DFT results

trigonal W2VTe4Se2 in P3m1 by r²SCAN+rVV10 → E_f -0.3 eV atom⁻¹
trigonal sulfur (S) in P3121 by PBEsol (remark: without LO-TO splitting) → top zone-centre optical mode 473 1/cm [experiment: S (Fddd): highest zone-centre phonon 476.8 cm⁻¹ (vibrational spectroscopy below 20 K)]
hcp magnesium in P63/mmc by LDA → cell volume per atom 22 A^3/atom [experiment: volume 23.79 Å³/atom (diffraction)]
cubic CoNi5Te8 in F-43m by HSE06 → electronic density of states near the Fermi level (within about 0.4 eV) 0.427 states/eV per atom
hexagonal La2Pt8NiPd in P6/mmm by MACE-MPA-0 (machine-learned potential) → transverse sound velocity v_t of the polycrystalline aggregate 2.104 km s⁻¹, Debye temperature derived from elastic moduli 265.0 K
rhombohedral Zr4InGaC2 in R-3m by r²SCAN+SOC → electronic density of states near the Fermi level (within about 0.2 eV) 0.295 states/eV per atom
rhombohedral CaInI3 in R3m by HSE06 (remark: doubtful: it includes the strain energy of another functional's geometry) → E_f -1.3 eV atom⁻¹
trigonal RbNiO6I in P312, at 3 gigapascals by HSE06 → computed minimum direct energy gap 3.301 eV, median optical transition energy 6.748 eV
tetragonal ScZr4TiGe4 in P4/m by revTPSS (remark: doubtful: it includes the strain energy of another functional's geometry) → E_f -0.9 eV atom⁻¹
TiV2Mo in Fm-3m by HSE06 → cell volume per atom 14 A^3/atom
orthorhombic MgZr4N5 in Immm by r²SCAN → electronic density of states near the Fermi level (within about 0.2 eV) 0.234 states/eV per atom, Hill shear modulus 166.5 GPa, Young's modulus (Voigt–Reuss–Hill average) 405.8 GPa, ν_VRH 0.218, longitudinal sound velocity v_l (polycrystalline) 8.447 km s⁻¹, transverse sound velocity v_t of the polycrystalline aggregate 5.071 km s⁻¹
YAuOSe in Cmme by SevenNet-l3i5 (machine-learned potential) → lowest optical phonon frequency at Γ (imaginary shown as negative) 28.00 1/cm